Computed values

Within GGA-PBEsol, AlN [R3m] is found to have a cell volume per atom of 10.5 Å³ per atom. Measurements on AlN (P63mc) find a volume of 10.43 Å³/atom (diffraction).
Within PET-OMAD-S (machine-learned potential), Ag2TlGaSSe3 [P1] is found to have a Hill-averaged shear modulus GH of 16.03 GPa, an isotropic Young's modulus in the Voigt–Reuss–Hill (VRH) scheme of 43.71 GPa, an isotropic Poisson ratio (VRH) of 0.364, a longitudinal acoustic velocity (polycrystalline average) of 3.471 km/s, a transverse wave speed cT in a polycrystalline solid of 1.607 km/s and a θD^el of 183.4 K.
Ba₂AsI [R-3m] was studied in N12-SX, where its theoretical bandgap equals 1.95 eV.
Within GGA-PBEsol, YAlSbAsO₈ [I-4m2] is found to have a cell volume per atom of 12.1 Å³ per atom.
delta-Sb₂Te (+1.5% biaxial strain in the (10-10) plane) was studied in r2SCAN+D3(BJ), where its softest optical mode frequency at q = 0 (negative if unstable) equals 21.58 1/cm.
Mg₂AlBiO₆ [R3] was studied in r²SCAN (remark: doubtful), where its direction-averaged hole mass mh (harmonic mean) equals 2.198 m_e.
Within PET-MAD-S 1.6+D3(BJ) (machine-learned potential), Ca3SeC3 [Cmmm] is found to have a Hill-averaged shear modulus GH of 28.97 GPa, an isotropic Young's modulus in the Voigt–Reuss–Hill (VRH) scheme of 74.75 GPa, an isotropic Poisson ratio (VRH) of 0.290, a longitudinal acoustic velocity (polycrystalline average) of 6.023 km/s, a transverse wave speed cT in a polycrystalline solid of 3.275 km/s and a θD^el of 396.4 K.
Na₂HfF₆ [P-62m] was studied in r²SCAN, where its εs equals 9.1.